Calculated properties

GGA-PBEsol run on Hf3N4 in Fd-3m finished: birefringence (extraordinary less ordinary index) = 0.000
MACE-MPA-0 (machine-learned potential) run on LiLu2NbO6 in R3 finished: bulk modulus = 93 GPa
GGA-PBEsol run on PdCu2 in P-3m1 finished: formation energy = -0.05 eV/atom
GGA-PBEsol run on LaScAl2 in P4/mmm finished: density of states within about 0.2 eV of the Fermi level = 0.536 states/eV per atom, mean Fermi velocity = 3.875 10⁵ m/s, shear modulus (Hill average) = 37.36 GPa, Young's modulus (Hill average) = 94.10 GPa, elastic constant C11 = 79.44 GPa, elastic constant C12 = 57.70 GPa
GGA-PBEsol run on BaAg2Sn3 in P6/mmm finished: lowest optical phonon at the zone centre (negative if imaginary) = 33.04 cm⁻¹
r²SCAN run on MgZn2Se3 in P3m1 finished: hole mass (harmonic mean over directions) = 0.353 m_e
PET-OMat-S+D3(BJ) (machine-learned potential) run on GeH3Cl in Cmc21, at 1.5 GPa finished: volume = 13.9 Å³/atom
GGA-PBEsol run on KRhS2 in P-3m1 finished: elastic constant C13 = 39.41 GPa, elastic constant C33 = 111.0 GPa, elastic constant C44 = 31.45 GPa, Poisson's ratio (Hill average) = 0.278, longitudinal speed of sound in a polycrystal = 5.310 km/s, transverse speed of sound in a polycrystal = 2.945 km/s
PET-OMAD-S (machine-learned potential) run on SrAu2Ga in C2/m, keeping the SrCu2Ga lattice (remark: without LO-TO splitting) finished: highest zone-center phonon = 224 cm-1
HSE12s run on AgRuAu2 in I-4m2 (remark: doubtful: the run may have ended in a false, metastable or unconverged electronic or spin state) finished: lowest optical phonon at the zone centre (negative if imaginary) = -46.70 cm⁻¹
r2SCAN-L run on Zr3VC2N2 in P-6m2 finished: volume = 11.5 Å³/atom
SevenNet-0+D3(BJ) (machine-learned potential) run on BiSb3STe5 in Pm, -1.2% [001] uniaxial strain (remark: without LO-TO splitting) finished: highest zone-center phonon = 172 cm-1
GGA-PBEsol run on Mg3ZnSe2Te2 in Amm2 finished: formation energy = -0.87 eV/atom
HSE run on Ni5Al in Cmmm, -4.5% uniaxial strain along [001] (remark: doubtful) finished: volume = 11.1 Å³/atom
r²SCAN run on TaTiW6 in Cmmm finished: density = 17.24 g/cm³, mean distance to the nearest neighbour = 2.744 Å, lattice constant a = 6.354 Å, lattice constant b = 8.983 Å, lattice constant c = 4.495 Å, mean distance from the Ti site to its 8 nearest neighbours = 2.749 Å
HSE run on NiB in Cmcm finished: density of states within about 0.2 eV of the Fermi level = 0.191 states/eV per atom, mean Fermi velocity = 6.981 10⁵ m/s
GGA-PBEsol run on BaSi4O9 in C2 finished: shear modulus (Hill average) = 56.09 GPa, Young's modulus (Hill average) = 149.6 GPa, Poisson's ratio (Hill average) = 0.334, longitudinal speed of sound in a polycrystal = 7.392 km/s, transverse speed of sound in a polycrystal = 3.692 km/s
PET-MAD-S 1.6 (machine-learned potential) run on InGa2AlSb2As2 in Amm2 finished: formation energy = -0.31 eV/atom
SevenNet-0 (machine-learned potential) run on Ba2V2Se2OF2 in I4/mmm (remark: not the ground state; without LO-TO splitting) finished: highest zone-center phonon = 232 cm-1
WC run on Sc2Pd2AgAu in Amm2 finished: volume = 17.3 Å³/atom
PET-OMat-S (machine-learned potential) run on K2YbCl4 in I4/mmm finished: volume = 31.5 Å³/atom
r²SCAN run on kesterite copper zinc tin sulfide finished: volume = 19.8 Å³/atom [experimental value: volume 20.02 Å³/atom (293 K, diffraction)]
r2SCAN+rVV10 run on C15 TaCo2 finished: formation energy = -0.13 eV/atom
r²SCAN run on Mg6SSe2Te3 in Pm, (100)-plane biaxial strain: -2.4% finished: volume = 28.4 Å³/atom
r²SCAN run on Pb3CdTe4 in Pmmm finished: longest distance from Cd to its first shell of neighbours = 3.238 Å
HSE run on MgCdGe4 in P2/m finished: volume = 21.9 Å³/atom
r²SCAN run on Ti4NbMo3N4 in I4mm (remark: doubtful: the cells may differ in a second way, such as a distortion that only some of them made, so their differences needn't come from the stated change) finished: energy of mixing from TiMoN and TiNbN in the P4/nmm structure = 25.36 meV/atom
r2SCAN-L run on orthorhombic germanium(II) sulfide finished: calculated band gap = 1.30 eV [experimental value: band gap 1.59 eV (single crystal, room-temperature absorption)]
HSE run on PbZn2Te3 in Imm2 (remark: without LO-TO splitting) finished: highest zone-center phonon = 173 cm-1
MEAM (force field) run on B19 VPt in Pmma, +1.5% [001] uniaxial strain (remark: without LO-TO splitting) finished: highest zone-center phonon = 294 cm-1
HSE run on CoSnSi in P21/m (remark: doubtful: it includes the strain energy of another functional's geometry) finished: formation energy = 0.02 eV/atom
r²SCAN run on Pb3Si3Ge2 in Pmm2 finished: volume = 27.8 Å³/atom